{"compound": "B2 caesium iodide", "method": "PBE+D3(BJ)", "remark": "without LO-TO splitting", "top optical phonon [cm-1]": 58, "experiment": "highest zone-centre phonon 63.7 cm⁻¹ (give or take 1.7)"}
{"compound": "PtMnTe2", "space_group": "No. 51", "system": "under uniaxial strain of +2% in the [100] direction, other dimensions fixed", "method": "hybrid DFT (HSE06)", "largest spin moment on one atom [μB]": 4.206}
{"compound": "ordered Pb2Mo0.5W0.5CrO6", "space_group": "No. 139", "method": "DFT (PBE)", "remark": "not the ground state; doubtful", "density of states within about 0.4 eV of the Fermi level [states/eV per atom]": 0.200, "spin polarisation near the Fermi level [%]": -51.61, "largest spin moment on one atom [μB]": 2.873}
{"compound": "molybdic anhydride (MoO3)", "system": "atomically thin sheet, in-plane εxx = εyy = +1%", "method": "DFT (PBEsol)", "remark": "doubtful", "longest distance from Mo to its first shell of neighbours [Å]": 2.155}
{"compound": "Sc5Y2N7", "space_group": "No. 166", "system": "-0.75% (0001) biaxial strain", "method": "DFT (r2SCAN)", "lattice constant a [Å]": 3.246, "lattice constant c [Å]": 56.25, "density [g/cm³]": 4.860, "mean distance to the nearest neighbour [Å]": 2.290, "shortest distance from N to its first shell of neighbours [Å]": 2.275, "longest distance from N to its first shell of neighbours [Å]": 2.372}
{"compound": "V2Ta2BaO11", "space_group": "No. 166", "method": "PBE+U", "largest spin moment on one atom [μB]": 0.000}
{"compound": "SrCaTiMnO6", "space_group": "Pmmm", "system": "+0.75% biaxial strain in the (001) plane", "method": "DFT (PBEsol)", "volume [Å³/atom]": 11}
{"compound": "Ti3NbSi4", "space_group": "No. 6", "method": "DFT (PBE)", "density of states within about 0.2 eV of the Fermi level [states/eV per atom]": 0.485}
{"compound": "ordered Ge0.5Si0.5O2", "space_group": "No. 65", "method": "PET-MAD-S 1.6 (machine-learned potential)", "lowest optical phonon at the zone centre (negative if imaginary) [cm⁻¹]": 198.7}
{"compound": "MnHfSr2O6", "space_group": "No. 123", "system": "+3% uniaxial deformation along [100]", "method": "SevenNet-l3i5 (machine-learned potential)", "remark": "not the ground state", "volume [Å³/atom]": 13}
{"compound": "PbGeSiN4", "space_group": "No. 24", "method": "RPBE", "mean electron mass [m_e]": 0.16}
{"compound": "Al2CoRu", "space_group": "No. 225", "method": "DFT (PBE)", "remark": "without LO-TO splitting", "top optical phonon [cm-1]": 343}
{"compound": "FeLiCs2F6", "space_group": "No. 164", "method": "PBE+U", "lowest optical phonon at the zone centre (negative if imaginary) [cm⁻¹]": 42.20}
{"compound": "Ta3W2Ru5", "space_group": "P2/m", "system": "+2% biaxial strain in the (001) plane", "method": "DFT (PBE)", "remark": "doubtful", "energy relative to the unstrained cell [meV/atom]": 13.52}
{"compound": "AgCo2", "space_group": "No. 139", "system": "-2.4% (001) biaxial strain", "method": "DFT (PBEsol)", "density of states within about 0.2 eV of the Fermi level [states/eV per atom]": 0.834, "mean Fermi velocity [10⁵ m/s]": 3.648, "spin polarisation near the Fermi level [%]": -58.85, "largest spin moment on one atom [μB]": 1.575, "energy relative to the unstrained cell [meV/atom]": 7.168, "mean in-plane stress, positive in tension [GPa]": -4.062}
{"compound": "ordered WS1.5Se0.5", "system": "atomically thin sheet", "method": "HSEsol", "calculated band gap [eV]": 2.4}
{"compound": "HfGeO4", "space_group": "P-421m", "method": "DFT (PBE)", "hole mass (harmonic mean over directions) [m_e]": 1.946}
{"compound": "Al2TiBi3O9", "space_group": "No. 123", "system": "at a pressure of 4 GPa", "method": "DFT (PBEsol)", "volume [Å³/atom]": 11}
{"compound": "WMoS3Se", "space_group": "Cm", "system": "+0.75% biaxial strain in the (100) plane", "method": "SevenNet-0+D3(BJ) (machine-learned potential)", "volume [Å³/atom]": 18}
{"compound": "Rb4CrPtF12", "space_group": "R-3m", "system": "on the lattice of K4CrPtF12", "method": "DFT (PBE)", "mean distance to the nearest neighbour [Å]": 2.144, "mean distance from the Rb site to its 12 nearest neighbours [Å]": 3.003}
{"compound": "ordered Cd0.2Zn0.8Te", "space_group": "No. 119", "system": "at a pressure of 2 GPa", "method": "DFT (PBEsol)", "change in volume [%]": -3.705}
{"compound": "ordered GaP0.4As0.4Sb0.2", "space_group": "No. 8", "system": "-1% (001) biaxial strain", "method": "GFN1-xTB (tight binding)", "energy relative to the unstrained cell [meV/atom]": 1.596, "mean in-plane stress, positive in tension [GPa]": -1.069}
{"compound": "cubic LaAlO3", "space_group": "Pm-3m", "system": "-1% biaxial strain in the (001) plane", "method": "revPBE+D3(BJ)", "lowest optical phonon at the zone centre (negative if imaginary) [cm⁻¹]": 177.2}
{"compound": "MoMg2N2I", "space_group": "No. 187", "method": "rSCAN", "density of states within about 0.2 eV of the Fermi level [states/eV per atom]": 0.415}
{"compound": "HfTi2MoO8", "space_group": "Imm2", "method": "DFT (r2SCAN)", "density [g/cm³]": 6.159, "mean distance to the nearest neighbour [Å]": 1.969, "lattice constant a [Å]": 6.586, "lattice constant b [Å]": 6.644, "lattice constant c [Å]": 6.138, "mean distance from the Mo site to its 6 nearest neighbours [Å]": 2.022}
{"compound": "ordered Sn0.1Si0.4Ge0.5", "space_group": "No. 119", "method": "DFT (PBEsol)", "volume [Å³/atom]": 23}
{"compound": "MnP-type iron(III) phosphide", "system": "-3% (010) biaxial strain", "method": "PET-OMat-S (machine-learned potential)", "volume [Å³/atom]": 11, "experiment": "unstrained FeP (Pnma): volume 11.80 Å³/atom (diffraction)"}
{"compound": "TiGeO4", "space_group": "No. 30", "method": "DFT-LDA", "remark": "doubtful: it includes the strain energy of another functional's geometry", "energy of formation [eV/atom]": -2.7}
{"compound": "CdZn5O6", "space_group": "P3m1", "method": "MACE-MPA-0 (machine-learned potential)", "energy of formation [eV/atom]": -1.5}
{"compound": "K2ScCuI6", "space_group": "Fm-3m", "system": "on the lattice of K2YCuI6", "method": "DFT (PBE)", "calculated smallest direct gap [eV]": 1.792}
{"compound": "ordered Mg0.5Cd0.5Se", "space_group": "No. 156", "system": "using the MgCdS2 cell parameters", "method": "r2SCAN0", "calculated band gap [eV]": 3.8}
{"compound": "ordered LiTa0.5Nb0.5O3", "space_group": "No. 146", "system": "+1.5% (11-20) biaxial strain", "method": "CHGNet 0.3.0 (machine-learned potential)", "volume [Å³/atom]": 11}